Calculated properties

We ran DFT-LDA on S3 Se1 Sn2 (space group #8) (remark: doubtful) and found that its electron effective mass m* is 0.31 m₀.
When Ge1 Se2 (space group #164) is calculated with rev-vdW-DF2, the formation energy is -0.13 eV/atom. In experiments on Ge1 Se2 (phase not stated), the formation enthalpy is -93.2 kJ/mol, or -0.32198 eV/atom (298.15 K).
We ran DFT-LDA on the (111) surface of Fe3Ge (space group Pm-3m) (4.2 Å film) and found that its E_vac − EF is 4.59 eV.
We ran DFT (PBE) on the (10-10) face of Ag1 Li6 Zn1 (space group #166) (3.9 Å slab) and found that its E_vac − EF is 2.07 eV.
We ran PBE+D3(BJ) on a sheet of Bi2Sb4Te9 (space group C2/m) (2 layers) and found that its computed minimum direct energy gap is 0.489 eV.
When B substituting for N (next to 3 Nb and 3 Zr) in HfZr2NbN4 (space group P-6m2) (1 in 16) is calculated with DFT (PBE), the N(E) within ~0.4 eV of EF is 0.294 states/eV per atom.
When the (100) surface of LaNi2Ge2 (space group I4/mmm) (8.3 Å film) is calculated with PW91, the E_vac − EF is 3.71 eV.
We ran HSE06@PBE on a sheet of Ge2SSe (space group P21/m) (3 layers) and found that its electron affinity (EA) is 3.36 eV.
We ran DFT (PBEsol) on the (100) face of polar orthorhombic ZrO2 (10.5 Å slab) (remark: doubtful: the cells may differ in a second way, such as a distortion that only some of them made, so their differences needn't come from the stated change) and found that its electron affinity (EA) is 3.79 eV. In the lab, ZrO2 (phase not stated) shows an electron affinity of 2.5 eV.
We ran optB88-vdW on the (111) face of cubic TiH2 (7.7 Å slab) and found that its surface energy σ is 1.50 J m-2.
When Mn1 W1 (space group #221) is calculated with DFT (PBEsol), the N(E) within ~0.4 eV of EF is 1.275 states/eV per atom, the spin polarization near the Fermi level is 35.53 % and the highest spin moment of any atom is 0.451 μ_B.
We ran rev-vdW-DF2 on substitutional Bi on the Mo site (site 1 of 4) in Mo2 Se1 Te3 (space group #25) (25% Bi doping) and found that its lattice parameter along the a axis is 3.527 Å, its cell parameter along the b axis is 14.02 Å, its cell parameter along the c axis is 6.458 Å, its mean dopant–neighbour distance over the 6 closest atoms is 3.004 Å and its change in average atomic volume is 9.985 %.
We ran DFT (PBEsol) on Al2 As8 Ga1 In5 (space group #6) and found that its ΔH_mix relative to Ga3AlAs4 (Pm) and In3AlAs4 (Pm) is 2.481 meV/atom.
We ran DFT (PBEsol) on the neutral Si self-interstitial in Ge4 Si7 Sn1 (space group #1) (24-site supercell, all Δμ = 0 relative to the elemental phases) (remark: doubtful: it includes the strain energy of another functional's geometry) and found that its formation energy is 3.06 eV.
When MgZnF4 (space group Cmmm) is calculated with GLLB-SC (remark: doubtful), the direction-averaged hole mass mh (harmonic mean) is 1.539 m₀.
When Cd2AsBr (space group P3m1) is calculated with DFT (PBE), the N(E) within ~0.2 eV of EF is 0.136 states/eV per atom.
When a sheet of MgCdCl4 (space group C2/m) (2 layers) is calculated with hybrid DFT (HSE06), the computed minimum direct energy gap is 5.569 eV.
We ran PBE+D2 on the (001) face of open-framework Si (Si24) (6.4 Å slab, dangling bonds saturated with H) and found that its electron affinity (EA) is 3.74 eV.
When the (110) face of Ga1 Nb2 Rh1 (space group #47) (9.3 Å slab) is calculated with DFT (PBEsol), the surface energy σ is 2.00 J m-2.
We ran SevenNet-l3i5 (machine-learned potential) on Ge1 Si1 Sn2 (space group #156) and found that its cell volume per atom is 28.3 Å^3/atom.
When Mo3 Nb1 Se8 (space group #44) is calculated with PBE+D3(BJ) (remark: doubtful: the average over energy may be far from the value at the Fermi level itself, and can even change the other way), the N(E) within ~0.4 eV of EF is 0.280 states/eV per atom.
When a 2D sheet of 2H-WS2 (layer count 1) is calculated with rev-vdW-DF2, the ionization potential is 5.91 eV. Experiment gives WS2 (R3m) an ionisation energy of 5.74 eV (film, 1 layer).
When the (110) surface of chalcopyrite MgSiN2 (space group I-42d) (9.8 Å film) is calculated with HSE06@PBE, the computed band gap Eg is 3.94 eV. In experiments on bulk MgSiN2 (Pna21), the band gap is 5.6 eV (X-ray emission and absorption).
When Bi2 S1 Sb2 Se3 Te2 (space group #6) is calculated with PBE+D3, the electron effective mass m* is 0.15 m₀.